{"compound": "intermetallic CsRbHgSn", "space_group": "Amm2", "method": "r²SCAN", "lattice constant a [Å]": 7.128, "lattice constant b [Å]": 11.76, "lattice constant c [Å]": 8.489}
{"compound": "V4ZnGeC2", "space_group": "P-6m2", "system": "B incorporated on the C sublattice, site fraction 1/8", "method": "r²SCAN", "lattice constant a [Å]": 2.956, "lattice constant c [Å]": 12.55, "mean distance from the doped site to its 6 nearest neighbours [Å]": 2.053, "change in volume per atom [%]": 0.534}
{"compound": "Cs3BP2", "space_group": "C2/c", "method": "r²SCAN", "lattice constant a [Å]": 9.875, "lattice constant b [Å]": 9.733, "lattice constant c [Å]": 9.922, "density [g/cm³]": 3.491, "mean distance to the nearest neighbour [Å]": 2.615, "β of the conventional cell [°]": 109.8, "measured": "a = 9.834, b = 9.674, c = 9.859 Å (on the paper's own axes); Cs3BP2 (phase not stated): density = 3.548 g/cm³ (single crystal, calculated from X-ray cell)"}
{"compound": "La2FeZnC (lanthanum iron zinc carbide)", "space_group": "P4/mmm", "method": "PBEsol", "lattice constant a [Å]": 5.259, "lattice constant c [Å]": 3.643}
{"compound": "ScTi2N2 (scandium titanium nitride)", "space_group": "Immm", "method": "r²SCAN", "lattice constant a [Å]": 3.119, "lattice constant b [Å]": 4.130, "lattice constant c [Å]": 9.625, "density [g/cm³]": 4.519, "mean distance to the nearest neighbour [Å]": 2.109, "shortest distance between two atoms [Å]": 2.075}
{"compound": "BiSbSeTe2", "space_group": "Cm", "system": "Sn incorporated on the Bi sublattice (next to 3 Se and 3 Te), site fraction 1/6", "method": "r²SCAN+D3(BJ)", "lattice constant a [Å]": 7.350, "lattice constant b [Å]": 4.242, "lattice constant c [Å]": 20.27, "mean distance from the doped site to its 6 nearest neighbours [Å]": 2.990, "change in volume per atom [%]": -1.092}
{"compound": "Ca6ZrSe8 (calcium zirconium selenide)", "space_group": "Fm-3m", "method": "r²SCAN", "lattice constant a [Å]": 11.78}
{"compound": "H2MnOCl2", "space_group": "Pnma", "method": "r²SCAN", "lattice constant a [Å]": 9.012, "lattice constant b [Å]": 3.688, "lattice constant c [Å]": 11.51, "measured": "a = 9.034, b = 3.687, c = 11.536 Å (298 K, diffraction, on the paper's own axes)"}
{"compound": "RuIr2", "space_group": "Immm", "method": "r²SCAN", "lattice constant a [Å]": 2.700, "lattice constant b [Å]": 3.825, "lattice constant c [Å]": 8.111, "density [g/cm³]": 19.25, "mean distance to the nearest neighbour [Å]": 2.686, "mean distance from Ir to its 12 nearest neighbours [Å]": 2.704}
{"compound": "SrAg2GaSi", "system": "(100) film, about 9 Å thick (on the ordered crystal's own axes)", "method": "PBEsol", "lattice constant a [Å]": 4.441, "lattice constant b [Å]": 10.31, "mean distance to the nearest neighbour [Å]": 2.615, "height between the outermost atoms [Å]": 6.818}
{"compound": "zinc-blende GaP", "space_group": "F-43m", "system": "Pt substituting for Ga, 1 in 27", "method": "r²SCAN", "lattice constant a [Å]": 5.448, "mean distance from the doped site to its 4 nearest neighbours [Å]": 2.323, "change in volume per atom [%]": -0.214}
{"compound": "TiAl3-type Pd3In", "space_group": "I4/mmm", "system": "Hg substituting for In, 1 in 8", "method": "r²SCAN", "lattice constant a [Å]": 4.127, "lattice constant c [Å]": 7.518, "mean distance from the doped site to its 12 nearest neighbours [Å]": 2.847, "change in volume per atom [%]": 0.110}
{"compound": "α-B", "space_group": "R-3m", "system": "S on a lattice site (7-fold site), site fraction 1/48", "method": "r²SCAN", "lattice constant a [Å]": 5.033, "lattice constant c [Å]": 12.50, "mean distance from the doped site to its 7 nearest neighbours [Å]": 2.094, "change in volume per atom [%]": 4.003}
{"compound": "Cd4Hg3S5Se2", "space_group": "Cm", "system": "Cl substituting for Se (next to 3 Cd and 1 Hg), 1 in 6", "method": "r²SCAN", "lattice constant a [Å]": 7.340, "lattice constant b [Å]": 4.236, "lattice constant c [Å]": 24.37, "mean distance from the doped site to its 4 nearest neighbours [Å]": 2.887, "change in volume per atom [%]": 1.166}
{"compound": "intermetallic Ti5CrRh4", "space_group": "P4/mmm", "method": "PBEsol", "lattice constant a [Å]": 2.982, "lattice constant c [Å]": 15.97, "density [g/cm³]": 8.220, "mean distance to the nearest neighbour [Å]": 2.618, "shortest distance between two atoms [Å]": 2.553}
{"compound": "Li2TlI3 (lithium thallium iodide)", "space_group": "P-4m2", "method": "r²SCAN", "lattice constant a [Å]": 4.367, "lattice constant c [Å]": 10.91}
{"compound": "Sc2In3GaN6 (scandium indium gallium nitride)", "space_group": "P3m1", "system": "Mg incorporated on the In sublattice (site 1 of 3), site fraction 1/9", "method": "r²SCAN", "lattice constant a [Å]": 3.220, "lattice constant c [Å]": 15.54, "mean distance from the doped site to its 6 nearest neighbours [Å]": 2.306, "change in volume per atom [%]": -0.858}
{"compound": "intermetallic ScAuGa", "space_group": "P6_3/mmc", "method": "r²SCAN", "lattice constant a [Å]": 4.402, "lattice constant c [Å]": 6.509}
{"compound": "Hf2IrSi2 (hafnium iridium silicide)", "space_group": "C2/m", "method": "r²SCAN", "lattice constant a [Å]": 8.808, "lattice constant b [Å]": 8.806, "lattice constant c [Å]": 4.164}
{"compound": "Sc2TeSe", "space_group": "R3m", "system": "S substituting for Te, 1 in 7", "method": "r²SCAN", "lattice constant a [Å]": 3.876, "lattice constant c [Å]": 20.51, "mean distance from the doped site to its 6 nearest neighbours [Å]": 2.793, "change in volume per atom [%]": -1.950}
{"compound": "SnZr2MoS8 (tin zirconium molybdenum sulfide)", "space_group": "C2/m", "method": "r²SCAN", "lattice constant a [Å]": 12.16, "lattice constant b [Å]": 7.336, "lattice constant c [Å]": 7.370}
{"compound": "KGaPo2", "space_group": "I4/mcm", "method": "HSE06", "lattice constant a [Å]": 8.855, "lattice constant c [Å]": 7.189, "density [g/cm³]": 6.208, "mean distance to the nearest neighbour [Å]": 2.965, "shortest distance between two atoms [Å]": 2.755}
{"compound": "Ba2TiSnO6 (barium titanium tin oxide)", "space_group": "Fm-3m", "system": "N incorporated on the O sublattice, site fraction 1/24", "method": "r²SCAN", "lattice constant a [Å]": 8.147, "mean distance from the doped site to its 2 nearest neighbours [Å]": 2.048, "change in volume per atom [%]": 0.552}
{"compound": "intermetallic Ba2Pt3AgSn4", "space_group": "P-4m2", "method": "r²SCAN", "lattice constant a [Å]": 4.782, "lattice constant c [Å]": 10.79}
{"compound": "perovskite ZnGeO3", "space_group": "Pnma", "system": "Ag incorporated on the Zn sublattice, site fraction 1/8", "method": "r²SCAN", "lattice constant a [Å]": 5.105, "lattice constant b [Å]": 7.291, "lattice constant c [Å]": 5.048, "mean distance from the doped site to its 4 nearest neighbours [Å]": 2.209, "change in volume per atom [%]": 1.437}
{"compound": "CsAuNH3", "space_group": "C2/c", "method": "r²SCAN", "lattice constant a [Å]": 7.628, "lattice constant b [Å]": 7.003, "lattice constant c [Å]": 16.61}
{"compound": "Ga5Al3N5P3", "space_group": "P3m1", "system": "In incorporated on the Ga sublattice (site 4 of 5), site fraction 1/15", "method": "r²SCAN", "lattice constant a [Å]": 3.412, "lattice constant c [Å]": 22.70, "mean distance from the doped site to its 4 nearest neighbours [Å]": 2.322, "change in volume per atom [%]": 1.246}
{"compound": "YPt2B (yttrium platinum boride)", "space_group": "P3_212", "system": "Ni incorporated on the Pt sublattice, site fraction 1/18", "method": "r²SCAN", "lattice constant a [Å]": 5.316, "lattice constant c [Å]": 7.914, "mean distance from the doped site to its 2 nearest neighbours [Å]": 1.970, "change in volume per atom [%]": -0.909}
{"compound": "intermetallic Mn4Co5Ga", "space_group": "P4/mmm", "system": "Ni incorporated on the Co sublattice (next to 6 Co and 8 Mn), site fraction 1/20", "method": "r²SCAN", "lattice constant a [Å]": 2.854, "lattice constant c [Å]": 14.23, "mean distance from the doped site to its 14 nearest neighbours [Å]": 2.641, "change in volume per atom [%]": 0.471}
{"compound": "MgTi2C (magnesium titanium carbide)", "space_group": "P6_3/mmc", "method": "r²SCAN", "lattice constant a [Å]": 3.092, "lattice constant c [Å]": 14.93}
{"compound": "Sc4BiTe2Se", "space_group": "P2/m", "method": "r²SCAN", "lattice constant a [Å]": 7.141, "lattice constant b [Å]": 4.096, "lattice constant c [Å]": 7.142}
{"compound": "rhombohedral LaAlO3", "space_group": "R-3c", "method": "HSE06", "lattice constant a [Å]": 5.359, "lattice constant c [Å]": 13.07, "density [g/cm³]": 6.559, "mean distance to the nearest neighbour [Å]": 2.019, "mean distance from Al to its 6 nearest neighbours [Å]": 1.901, "measured": "a = 3.79 Å (pseudo-cubic perovskite, single crystal, pseudo-cubic lattice parameter), density = 6.51 g/cm³ (pseudocubic perovskite, single crystal, 298 K)"}